Simulation summary

compound  space group  system  experiment  theory  theoretical VBM–CBM gap [eV]
K2ZrO3  C2/m  start: r²SCAN  -  GW (G0W0@r²SCAN)  6.49
Li5Mg3MoO8F  P31m  -  -  r2SCAN  2.77
thallium(I) chloride  P2_13  -  TlCl (Pm-3m): band gap 3.22 eV (indirect)  an optimally tuned hybrid with spin-orbit coupling  3.89
MgCdSe2  R3m  -  -  HSE06  2.31
Li3Cu2As2  R-3m  -  -  r2SCAN  0.00
La2Ir3Si5  Ibam  -  -  r2SCAN  0.00
K2BaHfO4  P2/c  -  -  DD-r²SCANH with spin-orbit coupling  6.10
CsCl-type thallium(I) iodide  -  -  TlI (Cmcm): band gap 2.8 eV  HSE06+D3  2.03
Nowotny–Juza lithium zinc arsenide  -  -  band gap 1.51 eV  HSEsol  1.56
titanium trisulfide  P2_1/m  -  optical gap 1.0 eV (rounded literature value)  HSE06  1.08
Ba12Ni2Sn5  P3  without spin polarization  -  r2SCAN  0.00
Cs3W2Cl9  R3m  -  -  r²SCAN+U  4.10
TlF  P63/mmc  -  -  PBE  2.15
WMoReC3  R3  -  -  PBE  0.00
TlPbLaSe6  I422  -  -  HSE06  1.17
Ra2BaWO6  Fm-3m  -  -  HSE06  4.08
RbAuF2  R-3m  -  -  HSE06  4.54
Y2FeC4  Ibam  -  band gap 0 eV (a metal, no gap)  PBE  0.00
AlSi2O5F  P1  -  -  DD-r²SCANH  10.62
RbLuTiO4  P4/nmm  -  -  HSE06  3.52
PbBiSbTe4  R-3m  -  -  HSE06  0.94
Na2TeI6  P-31m  -  -  DD-RSH-CAM with spin-orbit coupling  2.52
2H-molybdenum ditelluride  -  -  band gap 1.0 eV (2H)  HSE06  1.19
magnesium thioaluminate  I-4  -  MgAl2S4 (Pnma): band gap 4.14 eV (single crystal, 300 K, optical energy gap)  HSEsol  4.29
BeCO3  P4122  -  -  DD-RSH-CAM  11.39
CoRhF6  R-3  -  -  r2SCAN  0.22
BaCaGe  Pnma  -  -  HSE06  0.64
NaTlSe2  R-3m  -  -  HSEsol  0.79
RbAu3Se2  P-3m1  -  -  DD-r²SCANH with spin-orbit coupling  2.36
lithium aluminum selenide  I-42d  -  LiAlSe2 (Pna21): band gap 3.6 eV (powder, optical band gap)  DD-RSH-CAM with spin-orbit coupling  4.59
Cs4AgHgO4  Cmmm  -  -  r2SCAN  0.00
manganese  Cmcm  -  Mn (phase not stated): band gap 0 eV (a metal, no gap)  r2SCAN  0.00